r²SCAN gives Ge substituting for Ga (site 1 of 2) in BaGa4O7 [Pmn21] (6.25% Ge) a cell length a of 13.12 Å, a b-axis lattice constant of 5.252 Å, a c of 5.019 Å, an average distance from the dopant site to its 4 nearest neighbors of 1.769 Å and a volume change per atom of 1.078 %.
LDA gives neutral interstitial B in Y$_{3}$GeTe$_{2}$ [P$\bar{3}$m1, #164] (simulation box of 24 atoms) a N(E) within ~0.4 eV of E$_{F}$ of 0.379 states/eV per atom.
HSE06 predicts that Dy substituting for Lu in scheelite-type LuVO4 [I41/a] (12.5% Dy) (remark: doubtful) has a computed largest eigenvalue gap in the neighborhood of the Fermi level of 4.349 eV. Measurements on undoped LuVO4 (I41/amd) find a band gap of 3.87 eV (luminescence excitation spectra).
mTASK gives the (010) facet of InHg$_{2}$RbTe$_{4}$ [I222, #23] (13.2 Å thin film) an ionization potential (IP) of 5.8 eV.
r2SCAN+rVV10 predicts that the neutral Ru vacancy (14-fold site) in Ru$_{3}$VSi$_{2}$ [P4/mmm, #123] (simulation box of 24 atoms) has a N(E) within ~0.4 eV of E$_{F}$ of 0.416 states/eV per atom, a spin polarization around the Fermi energy of 29.49 %, a total spin magnetic moment of the cell of 3.376 μ_B and a maximum atom-resolved spin moment of 0.913 μ_B.
PBEsol gives the (010) surface of Pt5Cu7 [C2/m] (12.1 Å film) a surface formation energy of 1.9 J/m^2.
HSE06 predicts that the (001) facet of Ga$_{4}$SiO$_{8}$ [C2/m, #12] (7.5 Å thin film) has a CBM depth below vacuum of 5.0 eV.
PBEsol gives the neutral Sr vacancy in AuSrAs [P6$_{3}$/mmc, #194] (24-atom cell, μ$_{i}$ = μ$_{i}$(pure element)) (remark: doubtful) a defect formation energy of 3.9 eV.